Simulation summary

Compound; Space group; Theory; Average volume per atom [Å3/atom]; experiment
CaZrSiGeO7; P1; r2SCAN meta-GGA; 13; -
LaTlI; P-3m1; DFT-LDA; 35; -
Sc4Y4As4BiSb3; R3m; r2SCAN meta-GGA; 25; -
Lu3Ni2PdPb3; P-62m; GGA-PBEsol; 20; -
ordered Sr0.5Ca0.5InAlTe2.5Se1.5; P1; HSE06 hybrid DFT; 32; -
Fe4CoGa2; R-3m; PET-OMat-S (machine-learned potential); 12; -
ScInBiO2; I4mm; MACE-MPA-0 (machine-learned potential); 19; -
cobalt(II) telluride (CoTe); P4/nmm; rVV10; 22; -
TiTe5; Cmcm; r2SCAN+D3(BJ); 32; -
In4PAsSb2; Amm2; GGA-PBEsol; 31; -
calcium nitride hydride (Ca2NH); Fd-3m; PET-OMat-S (machine-learned potential); 16; volume = 16.28 Å³/atom (293 K, diffraction)
Co6BSiGe; P-6; GGA-PBEsol; 10; -
Cu4In3Sn3BiSb; Pm; GGA-PBEsol; 22; -
CoPd3Se6; R-3; GGA-PBEsol; 19; -
MgRuCoGe; F-43m; GGA-PBEsol; 13; -
Rb4Cd4O2Se3S; P1; MACE-MPA-0 (machine-learned potential); 28; -
Al2TaNbO8; Cm; r2SCAN meta-GGA; 12; -
Cu5Al2; R-3m; EAM (force field); 13; -
Ca3Ga2Ge2; Immm; PET-OMat-S (machine-learned potential); 25; -
B3P2N; Cmcm; r2SCAN+rVV10; 14; -
Mo3Ga2B2; Immm; SevenNet-0 (machine-learned potential); 12; -
YLuS3; Cmcm; PET-OMat-S (machine-learned potential); 22; -
Ba4TeSeH4; Cmmm; PBE0; 26; -
Y2Pt2Ga3; P-1; PET-MAD-S 1.6 (machine-learned potential); 19; -
SrMoF6; I4/m; GGA-PBEsol; 21; -
Mg3Se2S; Pm; PET-OMAD-S+D3(BJ) (machine-learned potential); 24; -
In2Sn5; Immm; GGA-PBEsol; 27; -
Ti12Al6CN5; P-31m; PET-OMat-S (machine-learned potential); 13; -
BeCdSnPbAs4; I-4; TPSS; 26; -
Ca6HfSe8; Fm-3m; PET-OMAD-S (machine-learned potential); 26; -
Fe5S4; I4/m; MACE-MPA-0 (machine-learned potential); 13; -
Ni2In3Bi; Fmm2; r2SCAN meta-GGA; 19; -